Q: What does HSE06 hybrid DFT give for AlCdInO4 (space group R3m)?
A: The calculated minimum vertical band gap is 2.746 eV.

Task: estimate the r2SCAN meta-GGA result for 4H-SiC (space group P63mc).
Answer: calculated minimum vertical band gap 3.809 eV
When SiC (cubic, F-43m) is measured, the smallest direct gap is 6.0 eV (300 K).

Q: What does rSCAN give for Hf3ZrO8 (space group P-42m) (-2% strain applied along the [001] axis)?
A: The calculated minimum vertical band gap is 4.822 eV.

Q: What does GW (G0W0 from PBEsol) give for cubic CaTiO3 (space group Pm-3m)?
A: The calculated minimum vertical band gap is 3.965 eV.
When CaTiO3 (orthorhombic perovskite, Pnma) is measured, the smallest direct gap is 3.5 eV (Gamma-Gamma, approximate).

Q: What does r2SCAN meta-GGA give for a 2D sheet of SnGeTe2?
A: The calculated minimum vertical band gap is 1.019 eV.

Q: What does GW (G0W0 from PBE) give for Al2PAs (space group R3m) (under uniaxial strain of +3% in the [0001] direction, other dimensions fixed)?
A: The calculated minimum vertical band gap is 2.937 eV.

Q: What does HSE06@PBE give for W2Mo2S7Se (space group P3m1) (-1.5% equibiaxial strain in (0001), other strain components zero)?
A: The calculated minimum vertical band gap is 2.295 eV.

Task: estimate the GGA-PBEsol result for YAlTaNbO8 (space group P2).
Answer: calculated minimum vertical band gap 3.565 eV

Task: estimate the GGA-PBE result for Sn4Ge2SeTe5 (space group P3m1) (biaxially strained by +3% in the (0001) plane).
Answer: calculated minimum vertical band gap 0.391 eV

Task: estimate the WC result for Cd6S5Se (space group P3m1).
Answer: calculated minimum vertical band gap 0.631 eV

Q: What does HSE03 give for a 2D sheet of Hf3ZrSe8 (uniaxially strained by +6% along a shortest lattice vector, transverse dimensions unchanged)?
A: The calculated minimum vertical band gap is 1.256 eV.

Q: What does WC give for T-YTaO4 (space group I41/a)?
A: The calculated minimum vertical band gap is 4.644 eV.
In the lab, YTaO4 (C2/c) shows a band gap of 5.0 eV (transmittance).

Task: estimate the DFT-LDA result for cubic PbZrO3 (space group Pm-3m) (started as Pmmm).
Answer: calculated minimum vertical band gap 2.353 eV

Task: estimate the GFN1-xTB (tight binding) result for SnSi4Ge5 (space group I-4m2) (under uniaxial strain of +1% in the [110] direction, other dimensions fixed).
Answer: calculated minimum vertical band gap 0.250 eV

Q: What does PBE0 give for In4O4SeS (space group P-6m2) (+1% biaxial strain in the (0001) plane, other dimensions held)?
A: The calculated minimum vertical band gap is 0.611 eV.

Task: estimate the HSE06@PBE result for Sb2STe2 (space group R3m) (biaxially strained by +1.5% in the (0001) plane).
Answer: calculated minimum vertical band gap 0.514 eV

Task: estimate the GLLB-SC result for Si2CO6 (space group C2) (biaxially strained by -1.5% in the (001) plane).
Answer: calculated minimum vertical band gap 10.58 eV

Q: What does HSE06@PBE give for MgCd2ZnTe4 (space group Cm) (+0.5% uniaxial strain along [001])?
A: The calculated minimum vertical band gap is 1.722 eV.

Q: What does mBJ give for InAl3O6 (space group Pm)?
A: The calculated minimum vertical band gap is 3.899 eV.

Task: estimate the GW (G0W0 from PBE) result for MoSeTe (space group P63mc).
Answer: calculated minimum vertical band gap 1.545 eV

Q: What does GGA-PBE give for AgP2 (space group P21/c) ([001], [010] shear strain component = +4.5%)?
A: The calculated minimum vertical band gap is 0.608 eV.

Q: What does GGA-PBE give for InBPSb (space group P3m1)?
A: The calculated minimum vertical band gap is 0.408 eV.

Q: What does PBE0@PBE give for In2Ga2SSe3 (space group P3m1) (biaxially strained by +1% in the (0001) plane)?
A: The calculated minimum vertical band gap is 1.369 eV.

Q: What does GW (G0W0 from PBE) give for Si2N2O (space group Cmc21) (-1% uniaxial strain along [100])?
A: The calculated minimum vertical band gap is 7.044 eV.